zircon-type LuPO4 (space group I41/amd) by r²SCAN+rVV10 → V/N 11.3 A^3/atom [measured: volume = 11.40 Å³/atom (diffraction)]
NbN (space group Fm-3m) by GGA-PBEsol → V/N 10.5 A^3/atom [measured: volume = 10.47 Å³/atom (diffraction)]
CuAl2-type diiron boride by revPBE → V/N 9.2 A^3/atom [measured: volume = 9.24 Å³/atom (diffraction)]
Cl7 Nb3 Se5 (space group P21/m) by r²SCAN-L → V/N 26.7 A^3/atom [measured: volume = 24.81 Å³/atom (diffraction)]
skutterudite rhodium triarsenide by BEEF-vdW → V/N 20.0 A^3/atom [measured: volume = 18.86 Å³/atom (diffraction)]
PtS (space group P42/mmc) by r²SCAN → V/N 18.7 A^3/atom [measured: volume = 18.36 Å³/atom (diffraction)]
cubic Laves phase YFe2 by GGA-PBEsol → V/N 15.0 A^3/atom
Na1 S2 Yb1 (space group R-3m) by r²SCAN+D3 → V/N 21.5 A^3/atom [measured: volume = 22.07 Å³/atom (diffraction)]
InPS4 (space group I-4) by RPBE → V/N 28.6 A^3/atom [measured: volume = 23.87 Å³/atom (diffraction)]
Se5 Th2 (space group Pbcn) by GGA-PBE → V/N 24.8 A^3/atom [measured: volume = 24.07 Å³/atom (diffraction)]
cubic silver phosphate by revPBE+D3 → V/N 13.8 A^3/atom [measured: volume = 13.68 Å³/atom (diffraction)]
LiCa3OsO6 (space group R-3c) by r²SCANh → V/N 12.0 A^3/atom [measured: volume = 12.17 Å³/atom (290 K, diffraction)]
Ba1 Cu1 F1 Se1 (space group P4/nmm) by vdW-DF2 → V/N 22.6 A^3/atom
Ta2AlC MAX phase (space group P63/mmc) by r²SCAN → V/N 14.2 A^3/atom
rutile magnesium fluoride by r²SCAN-L → V/N 10.8 A^3/atom [measured: volume = 10.87 Å³/atom (diffraction)]
zincblende boron phosphide (space group F-43m) by r²SCAN+D4 → V/N 11.6 A^3/atom [measured: volume = 11.68 Å³/atom (diffraction)]